Calculated properties

[DFT-PBEsol] Ba3Sb2O8 (space group R-3m, No. 166), (0001)-plane biaxial strain: +2.4%: calculated minimum vertical band gap = 2.770 eV
[DD-PBE0] SiAsH (space group P3m1), on the lattice of SiPH: calculated electronic band gap = 2.31 eV
[DFT-r2SCAN] InNbO4 (space group C2/m) (remark: without LO-TO splitting): top zone-centre optical mode = 896 1/cm [expt.: InNbO4 (P2/c): highest zone-centre phonon = 817 cm⁻¹ (powder, Raman spectroscopy)]
[DFT-r2SCAN] Al2InP2As (space group P3m1, No. 156), (10-10)-plane biaxial strain: +4.5%: wavenumber of the lowest-lying optical phonon at the Brillouin zone centre (negative if imaginary) = 63.83 1/cm, average lattice thermal conductivity at room temperature = 19.47 W/m-K, κ_L perpendicular to c at room temperature = 23.86 W/m-K, κ_L along the c axis at room temperature = 10.70 W/m-K, isotropic average of the lattice thermal conductivity tensor at room temperature in the absence of isotopic disorder = 19.49 W/m-K
[HISS] ordered In0.6Ga0.4As (space group Imm2, No. 44): harmonic average of the effective mass of holes over crystal directions = 0.134 m_e
[rev-vdW-DF2] NbVRe2 (space group Fm-3m): density of electronic states g(E) within roughly 0.2 eV on either side of the Fermi level = 0.405 states/eV per atom, Fermi velocity averaged over the Fermi surface = 3.892 10⁵ m/s
[MS-PBEl] intermetallic ScZnGaAl (space group Pmmm, No. 47): density of electronic states g(E) within roughly 0.2 eV on either side of the Fermi level = 0.290 states/eV per atom, Fermi velocity averaged over the Fermi surface = 8.002 10⁵ m/s
[DFT-PBEsol] calcium magnesium sulfide CaMgS2 (space group Cmcm, No. 63): mean electronic dielectric constant ε_∞ = 4.981, long-wavelength index of refraction (isotropic average) = 2.232
[r2SCAN+D3(BJ)-ATM] CsAuBr6 (space group R-3) (remark: doubtful): harmonic average of the effective mass of holes over crystal directions = 1.872 m_e
[PET-MAD-S 1.6 (machine-learned potential)] In6SbAs5 (space group Cm, No. 8): E_form = -0.22 eV per atom
[DFT-r2SCAN] lithium beryllium silicide Li2BeSi (space group F-43m, No. 216): lattice parameter along the a axis = 5.720 Å, calculated density = 1.809 g/cm3, average nearest-neighbor distance = 2.477 Å
[rVV10] titanium(IV) telluride (TiTe2) (space group P63mc, No. 186), (0001)-plane biaxial strain: +4.5%: density of electronic states g(E) within roughly 0.2 eV on either side of the Fermi level = 0.629 states/eV per atom, strain energy E_s = 25.89 meV/atom, ⟨σ_∥⟩ (tension positive) = 3.114 GPa